Computed values

Q: What does DFT-PBEsol give for IrAlO₄ (I4₁md, no. 109)?
A: The mean atomic volume is 9.7 Å³ per atom.

Task: estimate the DFT-HSE06 result for YbPt (Pm3̄m, no. 221).
Answer: mean atomic volume 21.2 Å³ per atom
Experimentally, YbPt (Pnma) has a volume of 20.63 Å³/atom (diffraction).

Task: estimate the DFT-r2SCAN result for V₄NbGa₃ (I4/mmm, no. 139).
Answer: mean atomic volume 14.3 Å³ per atom

Q: What does SevenNet-0 (machine-learned potential) give for LuCuO3 (Pm-3m)?
A: The mean atomic volume is 10.5 Å³ per atom.